DFT results

[DFT (PBEsol)] ordered Na0.5Li0.5Te (P3m1): unit cell dimension a = 4.757 Å, lattice constant c = 11.40 Å, volumetric mass density = 4.238 g cm⁻³, mean nearest-neighbour distance = 2.953 Å, mean bond length at the Te site for 7-fold coordination = 3.060 Å
[PBE+D3(BJ)] ZrTe2, sheet, two layers, turned 180°, Te over Te: unit cell dimension a = 3.888 Å, mean nearest-neighbour distance = 2.892 Å, vertical distance between the top and bottom atoms = 11.02 Å, interlayer separation d (center to center) = 7.357 Å
[rev-vdW-DF2] GeBi2Te4, ultrathin sheet, parallel-stacked bilayer, Te on top of Bi: unit cell dimension a = 4.337 Å, mean nearest-neighbour distance = 3.040 Å, vertical distance between the top and bottom atoms = 25.22 Å, interlayer separation d (center to center) = 14.15 Å
[PBE+D3(BJ)] vanadium(IV) telluride (VTe2), ultrathin sheet: unit cell dimension a = 3.515 Å, mean nearest-neighbour distance = 2.682 Å, vertical distance between the top and bottom atoms = 3.508 Å
[DFT (PBEsol)] LaScNb2O8 (I-4): unit cell dimension a = 5.187 Å, lattice constant c = 10.91 Å, volumetric mass density = 5.628 g cm⁻³, mean nearest-neighbour distance = 1.951 Å, mean bond length at the Nb site for 4-fold coordination = 1.875 Å
[PBE+D3(BJ)] Ce2TeI2, ultrathin sheet, bilayer, parallel stacking, I over I: unit cell dimension a = 4.343 Å, mean nearest-neighbour distance = 3.146 Å, vertical distance between the top and bottom atoms = 19.41 Å, interlayer separation d (center to center) = 11.72 Å
[DFT (PBEsol)] Y2PtAuZn2 (P4mm), SL with (m, n) = (2, 2) (remark: doubtful: the k-mesh, or the interpolation on it, may be too coarse): unit cell dimension a = 3.514 Å, lattice constant c = 18.54 Å
[PBE+D3(BJ)] AsSbSe2Te, sheet, two layers, parallel, Se over Se: unit cell dimension a = 3.954 Å, mean nearest-neighbour distance = 2.771 Å, vertical distance between the top and bottom atoms = 17.40 Å, interlayer separation d (center to center) = 10.43 Å
[PBE+D3(BJ)] Cd2AsI, ultrathin sheet, parallel-stacked bilayer, I on top of As: unit cell dimension a = 4.499 Å, mean nearest-neighbour distance = 2.690 Å, vertical distance between the top and bottom atoms = 12.02 Å, interlayer separation d (center to center) = 7.887 Å
[DFT (PBE)] Ag2GaAlO4 (P-3m1): unit cell dimension a = 2.976 Å, lattice constant c = 12.45 Å, volumetric mass density = 6.548 g cm⁻³, mean nearest-neighbour distance = 2.017 Å, mean bond length at the Ag site for 2-fold coordination = 2.121 Å
[DFT (PBE)] IrNi3 (R-3m): unit cell dimension a = 2.613 Å, lattice constant c = 24.65 Å, volumetric mass density = 12.58 g cm⁻³, mean nearest-neighbour distance = 2.520 Å, mean bond length at the Ni site for 12-fold coordination = 2.572 Å
[DFT (PBE)] CuCo2Ge2 (Pmma): unit cell dimension a = 5.011 Å, lattice constant b = 3.875 Å, lattice constant c = 6.678 Å, volumetric mass density = 8.366 g cm⁻³, mean nearest-neighbour distance = 2.415 Å
[PBE+D3(BJ)] BeSiCS, ultrathin sheet, 2L, θ = 180°, S atop S: unit cell dimension a = 3.207 Å, mean nearest-neighbour distance = 1.890 Å, vertical distance between the top and bottom atoms = 9.218 Å, interlayer separation d (center to center) = 6.074 Å
[r²SCAN+D3(BJ)] bismuth trisulfide (Bi2S3), ultrathin sheet, bilayer, parallel stacking, S over S: unit cell dimension a = 4.003 Å, mean nearest-neighbour distance = 2.772 Å, vertical distance between the top and bottom atoms = 16.83 Å, interlayer separation d (center to center) = 10.21 Å
[PBE+D3(BJ)] ScBiSe2Te, sheet, two layers, turned 180°, Te over Bi: unit cell dimension a = 4.036 Å, mean nearest-neighbour distance = 2.829 Å, vertical distance between the top and bottom atoms = 16.67 Å, interlayer separation d (center to center) = 9.815 Å
[rev-vdW-DF2] cobalt ditelluride (CoTe2), ultrathin sheet, bilayer, parallel stacking, Te over Te: unit cell dimension a = 3.731 Å, mean nearest-neighbour distance = 2.533 Å, vertical distance between the top and bottom atoms = 8.732 Å, interlayer separation d (center to center) = 6.010 Å
[rVV10] niobium disulphide (NbS2), ultrathin sheet, untwisted bilayer, S over a subsurface S site of the other layer: unit cell dimension a = 3.411 Å, mean nearest-neighbour distance = 2.505 Å, vertical distance between the top and bottom atoms = 9.026 Å, interlayer separation d (center to center) = 5.928 Å
[PBE+D3(BJ)] bismuth triselenide (Bi2Se3), ultrathin sheet, untwisted bilayer, Se over a subsurface Se site of the other layer: unit cell dimension a = 4.128 Å, mean nearest-neighbour distance = 2.900 Å, vertical distance between the top and bottom atoms = 16.55 Å, interlayer separation d (center to center) = 9.533 Å
[DFT (PBEsol)] matlockite-type BaFI: unit cell dimension a = 4.615 Å, lattice constant c = 7.903 Å, volumetric mass density = 5.587 g cm⁻³, mean nearest-neighbour distance = 2.970 Å, mean bond length at the I site for 18-fold coordination = 3.952 Å [measured: a = 4.66, c = 7.95 Å (E0_1 type); BaFI (P4/nmm): density = 5.45 g/cm³ (Eu-doped)]
[DFT (PBEsol)] M'-type yttrium orthotantalate: unit cell dimension a = 5.105 Å, lattice constant b = 5.422 Å, lattice constant c = 5.287 Å, volumetric mass density = 7.630 g cm⁻³, mean nearest-neighbour distance = 1.978 Å, conventional unit-cell parameter β = 96.73 deg [measured: a = 5.295, b = 5.46, c = 5.108 Å (M' monoclinic, 300 K, P2/a setting, powder XRD, on the paper's own axes); YTaO4 (M' monoclinic, P2/c): density = 7.55 g/cm³ (lightly doped phosphor)]
[r2SCAN meta-GGA] Ni4SiGe3 (Pm): unit cell dimension a = 5.287 Å, lattice constant b = 3.397 Å, lattice constant c = 5.762 Å, volumetric mass density = 7.715 g cm⁻³, mean nearest-neighbour distance = 2.310 Å, conventional unit-cell parameter β = 90.02 deg
[PBE+D3(BJ)] ordered In0.5Ga0.5Se, ultrathin sheet, two monolayers stacked with a 180° twist, selenium above indium: unit cell dimension a = 3.890 Å, mean nearest-neighbour distance = 2.571 Å, vertical distance between the top and bottom atoms = 13.33 Å, interlayer separation d (center to center) = 8.210 Å
[PBE+D3(BJ)] Sb2Se2Te, ultrathin sheet: unit cell dimension a = 4.082 Å, mean nearest-neighbour distance = 2.904 Å, vertical distance between the top and bottom atoms = 6.984 Å
[DFT (PBE)] hexagonal gadolinium(III) oxide: unit cell dimension a = 3.741 Å, lattice constant c = 5.963 Å, volumetric mass density = 8.329 g cm⁻³, mean nearest-neighbour distance = 2.324 Å, mean bond length at the Gd site for 7-fold coordination = 2.425 Å [measured: Gd2O3 (Ia-3): density = 7630 kg/m³]